Calculated properties

Calculations on FeCo$_{2}$CSn (P4/mmm) (+3.38% shear deformation between [001] and [110]) with revTPSS yield a theoretical energy band gap of 0.00 eV.

In the lab, In0.5Ga1.5O3 (alloy, monoclinic beta-Ga2O3 type (dominant), C2/m) shows a band gap of 4.55 eV (film). Calculations on InGa$_{3}$O$_{6}$ (R3) (uniaxial strain ∥ [0001]: -1.5%) with PBEsol yield a theoretical energy band gap of 2.19 eV.

Experimentally, MgSnN2 (alloy, Fm-3m) at ambient pressure has a band gap of 2.3 eV. Calculations on MgSnN$_{2}$ (R3m) (at 5 GPa) with SCAN (remark: doubtful: so small a gap may close between the k-points) yield a theoretical energy band gap of 0.08 eV.

With GW (G0W0@PBE), we obtain for pyrite FeS$_{2}$ (Pa$\bar{3}$) (remark: doubtful: the step to a band edge, which was taken from another method's bands, may not hold here) a theoretical energy band gap of 0.00 eV.

Calculations on LiBSiO$_{4}$ (I$\bar{4}$) with PBEsol yield a theoretical energy band gap of 6.48 eV.

In experiments on InS (orthorhombic, Pnnm), the band gap is 1.9 eV. With r²SCAN+D3(BJ), we obtain for InS (P6$_{3}$/mmc) a theoretical energy band gap of 1.22 eV.

With vdW-DF-C09, we obtain for Ru$_{2}$RhCo (Pmm2) (+3% (001) biaxial strain) a theoretical energy band gap of 0.00 eV.

Calculations on In2AlAs3 (P3m1) with HSE06@PBE yield a theoretical energy band gap of 0.90 eV.

Calculations on AuAlSn2 (P-3m1) (on the lattice of AuInSn2) with WC yield a theoretical energy band gap of 0.00 eV.

Experimentally, unstrained SnO2 (rutile, P42/mnm) has a band gap of 3.5 eV. Calculations on rutile SnO$_{2}$ (P4$_{2}$/mnm) (uniaxial strain ∥ [100]: -2%) with HSE06@PBE yield a theoretical energy band gap of 2.77 eV.

Calculations on W$_{2}$SSe$_{3}$ (P$\bar{3}$m1) with r²SCAN+D3(BJ) yield a theoretical energy band gap of 0.82 eV.

Calculations on YLuO3 (P-3m1) (+1% biaxial strain in the (0001) plane, other dimensions held) with HSE06@PBE yield a theoretical energy band gap of 6.02 eV.

With HSE06@PBE, we obtain for NaYZr$_{2}$O$_{6}$ (Amm2) (input geometry with Cm symmetry) a theoretical energy band gap of 4.94 eV.

Experiment gives GeSe (orthorhombic distorted rocksalt, Pnma) a band gap of 1.1 eV. With PBE, we obtain for rhombohedral GeSe a theoretical energy band gap of 0.50 eV.

Calculations on Li$_{2}$TaSbO$_{6}$ (P4/m) with PBEsol yield a theoretical energy band gap of 1.42 eV.

Calculations on Hf$_{2}$Sn$_{2}$S$_{7}$Se (Cm) (+2% (001) biaxial strain) with PBEsol yield a theoretical energy band gap of 0.19 eV.

Experiment gives unstrained TiO2 (brookite, Pbca) a band gap of 3.23 eV. Calculations on brookite TiO$_{2}$ (Pbca) (-1.5% (100) biaxial strain) with GFN1-xTB (tight binding) yield a theoretical energy band gap of 2.08 eV.

Calculations on InGa$_{3}$TeSe$_{3}$ (P3m1) with HSE06 yield a theoretical energy band gap of 0.60 eV.

Calculations on CaMgAsBr (Pmm2) (constrained to the CaMgAsI lattice) with HSE06 yield a theoretical energy band gap of 1.55 eV.

With PBE, we obtain for Cr$_{2}$HfCN$_{2}$ (P3m1) a theoretical energy band gap of 0.00 eV.

With rev-vdW-DF2, we obtain for W$_{3}$MoS$_{2}$Se$_{6}$ (P3m1) (uniaxial strain ∥ [1$\bar{1}$00]: -2%) a theoretical energy band gap of 0.75 eV.

With vdW-DF, we obtain for ScBN$_{2}$ (P3m1) a theoretical energy band gap of 2.25 eV.

With PBE, we obtain for CsCdI$_{2}$Br (Pmmm) (uniaxial strain ∥ [010]: -1.2%) a theoretical energy band gap of 1.44 eV.

Experimentally, CuAl0.5Ga0.5O2 (alloy, R-3m) has a band gap of 2.84 eV (optical absorption). With PBEsol0, we obtain for Cu$_{2}$GaAlO$_{4}$ (P$\bar{3}$m1) a theoretical energy band gap of 3.59 eV.